First-principles data

r2SCAN run on NbWV₂O₈ (space group Imm2, orthorhombic) finished: computed band gap Eg = 0.00 eV
revPBE run on ordered PbZr₀.₅Ti₀.₅O₃ (space group I4mm, tetragonal) (remark: doubtful: it includes the strain energy of another functional's geometry) finished: E_form = -2.23 eV per atom
PET-OMat-S (machine-learned potential) run on high-temperature tetragonal niobium oxyphosphate (remark: without LO-TO splitting) finished: highest optical phonon frequency at Γ = 1129 cm^-1
PET-OMat-S+D3(BJ) (machine-learned potential) run on double perovskite cesium sodium yttrium chloride finished: bulk elastic modulus = 20 GPa
HSE06@PBE run on α-silicon nitride finished: computed band gap Eg = 6.13 eV; vs expt.: optical gap 5.6 eV (powder, diffuse reflectance edge)
PBEsol run on Pd₂In₂Bi (space group P3m1, trigonal) finished: electronic density of states near the Fermi level (within about 0.2 eV) = 0.410 states/eV per atom
PET-OMat-S (machine-learned potential) run on ordered Ta₀.₅Nb₀.₅P (space group Pc, monoclinic), ordering with Pc symmetry, 38% of pairs unlike finished: E_form = -0.96 eV per atom
LDA run on ordered Ba₀.₅Ca₀.₅ZrO₃ (space group Pm, monoclinic) finished: E_form = -3.63 eV per atom
PW91 run on La2PtGeO6 (space group R-3) finished: computed band gap Eg = 0.00 eV
PBE run on Co4GeP (space group P-6m2) finished: density ρ = 8.587 g/cm^3, average nearest-neighbor distance = 2.315 Å, lattice constant a = 3.898 Å, lattice parameter c = 4.987 Å, average of the 11 shortest interatomic distances from the P site = 2.464 Å
r²SCAN+rVV10 run on ordered AlTe₀.₂₅Se₀.₅S₀.₂₅ (space group P3m1, trigonal) finished: mean atomic volume = 25.7 A^3/atom
PBE run on corundum-type indium(III) oxide (space group R-3c, rhombohedral) (remark: doubtful: it includes the strain energy of another functional's geometry) finished: E_form = -1.53 eV per atom; vs expt.: formation enthalpy -1.9193 eV/atom (α, 298 K)
PBEsol run on Sn4S5Se2Te (space group Cm) finished: E_form = -0.35 eV per atom
PBE run on SrCoOS (space group Pmmm, orthorhombic) finished: magnetic moment = 0.54 Bohr magnetons per atom
PBEsol run on zincblende gallium bismuthide, uniaxial strain ∥ [001]: -1.6% (remark: doubtful: the k-mesh, or the interpolation on it, may be too coarse) finished: electronic density of states near the Fermi level (within about 0.2 eV) = 0.109 states/eV per atom
r2SCAN run on HfSn₃Se₆S₂, atomically thin sheet, under an in-plane biaxial strain of +0.75% finished: ionization energy = 6.55 eV
PBE run on 2H-SiC (space group P63mc), -2.25% uniaxial strain along [11-20] finished: hole effective mass (harmonic mean over directions) = 0.691 m_0; vs expt.: unstrained SiC (4H, P63mc): hole mass 1 m_e (300 K)
HSE06@PBE run on Zn₃SSe₂ (space group Cmc2₁, orthorhombic), -1.5% biaxial strain parallel to (100) finished: computed band gap Eg = 2.72 eV
r²SCAN+rVV10 run on Ge₃C (space group P3m1, trigonal) finished: mean atomic volume = 17.1 A^3/atom
r2SCAN run on TiWAl₆ (space group C2/m, monoclinic), uniaxial strain ∥ [010]: +3% finished: maximum distance from Ti to its first-shell neighbors = 2.852 Å, mean strain normal to the load axis = -0.722 %
SCAN run on Rh₂Au₂CSe (space group P4mm, tetragonal) (remark: doubtful) finished: electronic density of states near the Fermi level (within about 0.2 eV) = 0.333 states/eV per atom
vdW-DF-cx run on KCaCO₃F (space group P-6m2, hexagonal), -1% biaxial strain parallel to (0001) finished: computed band gap Eg = 4.60 eV
rev-vdW-DF2 run on TaWS₄ (space group P-6m2, hexagonal) finished: electronic density of states near the Fermi level (within about 0.2 eV) = 0.384 states/eV per atom
PBEsol run on VTaMoC₃ (space group P3m1, trigonal) finished: Fermi-level density of states = 0.517 states/eV per atom